Computed values

## Al$_2$InGa$_5$As$_7$Sb in Pm
GGA-PBEsol results
ΔE$_{mix}$ vs. Pm In$_3$Ga$_5$As$_7$Sb and Pm Al$_3$Ga$_5$As$_7$Sb: 4.074 meV atom⁻¹

## ScCo$_2$ZnGe$_2$ (scandium cobalt zinc germanide) in P$\bar{3}$m1, substitutional Ga impurity at the Zn site (GaZn), 1/6 substitution
GGA-PBEsol results
density of states N(E) averaged over approximately E$_F$ ± 0.4 eV: 0.653 states/eV per atom

## Zn$_5$Hg$_3$Se$_4$Te$_4$ in Cm
r²SCAN results
ΔE$_{mix}$ vs. P3m1 Zn$_2$SeTe and P3m1 Hg$_2$SeTe: 17.45 meV atom⁻¹

## Cd3Zn2Te5 in Cm, Ga substituting for Cd (site 3 of 3), 1 in 9
GGA-PBEsol results
unit-cell parameter a: 7.724 Å
lattice constant b: 4.451 Å
unit-cell parameter c: 18.55 Å
average bond length at the dopant site (4 nearest neighbors): 2.726 Å
ΔV/V (per-atom volumes): -0.200 %

## intermetallic Ti$_2$FeIr in Fm$\bar{3}$m
PBEsol+DMFT results
maximum dynamically screened moment of a d shell in the paramagnetic state: 0.904 μ_B
maximum instantaneous local moment of a d shell: 1.877 μ_B

## In$_3$Al$_2$N$_2$P$_3$ in R3m, (11$\bar{2}$0)-oriented surface, film thickness 3.8 Å
r²SCAN results
electron affinity χ: 3.66 eV

## SnSi$_2$Ge$_3$ in Cmc2$_1$, (110)-oriented surface, H-terminated 7.9 Å slab
GGA-PBEsol results
electron affinity χ: 3.31 eV

## Cs$_2$WClBr$_5$ in I4mm, substitutional Na impurity at the Cs site (NaCs), 1/8 substitution
HISS results
remark: doubtful: it relaxed to a cell whose proportions differ from the given one's by over 8%
density of states N(E) averaged over approximately E$_F$ ± 0.4 eV: 0.010 states/eV per atom

## Ga4AlAsSb4 in R3m, Ge substituting for Ga (site 4 of 4), 8.33% Ge
OFR2 results
density of states N(E) averaged over approximately E$_F$ ± 0.4 eV: 0.142 states/eV per atom

## Ca2Au3Bi in P6/mmm, Sc substituting for Ca (next to 12 Au and 2 Ca), 1 in 12
r²SCAN results
unit-cell parameter a: 9.646 Å
unit-cell parameter c: 3.555 Å
average bond length at the dopant site (14 nearest neighbors): 3.185 Å
ΔV/V (per-atom volumes): -1.111 %

## Y2NiPdSi in Cm
RPA@r2SCAN results
ΔE$_{mix}$ vs. Immm Y$_2$Ni$_2$Si and Immm Y$_2$Pd$_2$Si: -0.925 meV atom⁻¹

## Mg$_3$Y$_3$CuGe$_2$ (magnesium yttrium copper germanide) in P$\bar{6}$2m
PET-MAD-S 1.6 (machine-learned potential) results
second-order elastic constant C$_{44}$: 64.28 GPa
Poisson's ratio (Hill): 0.194
longitudinal sound speed in the polycrystalline material: 5.312 km/s
v$_t$ (polycrystal): 3.273 km/s
Debye temperature (elastic): 385.9 K

## L21 MnFe$_2$Al, (110)-oriented surface, film thickness 6.0 Å
vdW-DF-cx results
remark: not the ground state
net magnetization: 1.02 Bohr magnetons per atom

## Hf$_2$IrNi$_3$Si$_4$ (hafnium iridium nickel silicide) in P$\bar{4}$m2, substitutional Al impurity at the Ni site (AlNi) (8-fold site), 1/12 substitution
GGA-PBEsol results
density of states N(E) averaged over approximately E$_F$ ± 0.4 eV: 0.364 states/eV per atom

## CuP$_2$BiSe$_6$ in R$\bar{3}$, ultrathin sheet, 2 monolayers
HSE06+D3 results
computed band gap E$_g$: 2.24 eV
observed: bulk CuP2BiSe6 (P-31c): band gap = 1.2 eV (powder, 295 K, diffuse reflectance)

## Sr2Ni2As2N in C2/m
r²SCAN results
formation energy per atom: -0.77 eV per atom